Computed values

formula  space group  case  method  remark  atomic volume [Å³/atom]  experimental value
tetragonal CuAuLi8  I4_1/a  (001)-plane biaxial strain: +1%  r2SCAN+SOC  -  16.0  -
monoclinic TaNb2AsO10  Cm  at 8 GPa  PET-OMat-S+D3(BJ) (machine-learned potential)  -  12.0  -
monoclinic Ta2O5  C2/m  -  PBEsol  -  17.9  Ta2O5 (Pmmm): volume 12.73 Å³/atom (diffraction)
tetragonal AgBiTe2  P4/mmm  -  MS2  -  28.6  AgBiTe2 (P-3m1): volume 29.89 Å³/atom (diffraction)
monoclinic SnIBr2  C2/m  (001)-plane biaxial strain: -3%  LDA  -  34.5  -
rhombohedral Cs2LuScS4  R-3m  -  PBEsol  -  25.8  -
Zr3Mo5  Im-3m  -  LDA  -  16.8  -
monoclinic MnNiCu5  Cm  -  r²SCAN  not the ground state  11.7  -